{"formula": "FeB-type TiSi(0 0 1) slab", "sg": "Pnma", "case": "7.5 Å thick layer", "xc": "DFT-PBEsol", "DOS near E_F (about ±0.2 eV) [states/eV per atom]": 1.062}
{"formula": "hexagonal BN", "sg": "P-6m2", "case": "isolated sheet, 2-layer stack", "experiment": "BN (cubic, F-43m): electron affinity -0.3 eV", "xc": "revPBE", "remark": "doubtful", "electron affinity [eV]": 1.23}
{"formula": "MgSiN2", "sg": "R-3m", "experiment": "MgSiN2 (Pna21): band gap 5.6 eV (X-ray emission and absorption)", "xc": "PBE0", "calculated largest E_g near the Fermi energy [eV]": 6.565, "calculated energy of the lowest unoccupied state relative to the highest occupied state [eV]": 6.565}
{"formula": "norsethite BaMgC2O6(11-20) slab", "sg": "R-3m", "case": "7.5 Å thick layer", "xc": "DFT-r2SCAN", "electron affinity [eV]": 2.31}
{"formula": "eta-AuSn4(0 1 0) slab", "sg": "Ccce", "case": "11.8 Å thick layer", "xc": "DFT-PBEsol", "remark": "doubtful", "DOS near E_F (about ±0.2 eV) [states/eV per atom]": 0.520}
{"formula": "monoclinic TaSnS4", "sg": "P2/m", "case": "isolated sheet, 1 monolayer", "xc": "optB88-vdW", "E_vac − E_F [eV]": 5.88}
{"formula": "rock-salt SnSe(1 1 0) slab", "sg": "Fm-3m", "case": "10.5 Å thick layer", "xc": "LAK", "remark": "doubtful: it includes the strain energy of another functional's geometry", "E_surf [J m⁻²]": 0.25}
{"formula": "hexagonal WO3(11-20) slab", "sg": "P6/mmm", "case": "4.9 Å thick layer", "xc": "DFT-PBE", "remark": "doubtful: it includes the strain energy of another functional's geometry", "E_surf [J m⁻²]": 1.88}
{"formula": "trigonal Cd3Se2Te", "sg": "P3m1", "case": "neutral tellurium vacancy (site 2 of 2), 36 atoms per supercell", "xc": "HSE06@PBE", "calculated largest E_g near the Fermi energy [eV]": 1.103, "calculated energy of the lowest unoccupied state relative to the highest occupied state [eV]": 1.103}
{"formula": "trigonal Sn3Ge2Si(11-20) slab", "sg": "P3m1", "case": "4.3 Å thick hydrogen-passivated film", "xc": "DFT-PBEsol", "ionisation energy [eV]": 4.97}
{"formula": "Y2CoAgSb2", "sg": "R3m", "case": "(11-20) surface, 4.6 Å film", "xc": "WC", "calculated band-gap energy [eV]": 0.22}
{"formula": "rhombohedral Sb2Se2Te", "sg": "R3m", "case": "isolated sheet, 3-layer stack", "xc": "r²SCAN+D3(BJ)", "remark": "doubtful", "ionisation energy [eV]": 5.49}
{"formula": "rhombohedral CrCl3", "sg": "R-3", "experiment": "saturation moment per atom 0.72 μB (in a saturating field, magnetometry)", "xc": "LAK", "magnetization M [μ_B/atom]": 0.75}
{"formula": "Bi2Sb2SeTe5", "case": "neutral bismuth vacancy in a sheet, 20 atoms per supercell", "xc": "DFT-PBEsol", "remark": "doubtful", "E_vac − E_F [eV]": 5.25}
{"formula": "rock-salt CaTe", "sg": "Fm-3m", "experiment": "formation enthalpy -263.6 kJ/mol (B1, 298.15 K)", "xc": "DFT-PBEsol", "enthalpy of formation [eV per atom]": -1.65}
{"formula": "orthorhombic ZrTi2N3(0 1 0) slab", "sg": "Immm", "case": "8.8 Å thick layer", "xc": "DFT-PBE", "mean nearest-neighbour (NN) spacing [Å]": 2.096, "film thickness measured between the outermost atomic centers [Å]": 6.646, "closest atom–atom distance [Å]": 2.023}